Crystal & Symmetry & Method & Remark & Result & expt. \\
\hline
MgV$_2$O$_6$ (magnesium metavanadate) & C2/m & r2SCAN & without LO-TO splitting & highest Γ-point phonon frequency 1015 cm⁻¹ & highest zone-centre phonon 925 cm⁻¹ (powder, Raman) \\
In$_2$SnCl$_2$Br$_2$ & C2/m & r2SCAN+rVV10 & - & E$_{form}$ -0.98 eV per atom & - \\
Fr$_3$CsPt$_2$H$_4$ & Amm2 & HSE06 & - & calculated band gap 2.06 eV & - \\
Rb$_2$NaAuO & P4/mmm & PBEsol+D3 & doubtful & m$_h$* (harmonic average over directions) 1.210 m_0 & - \\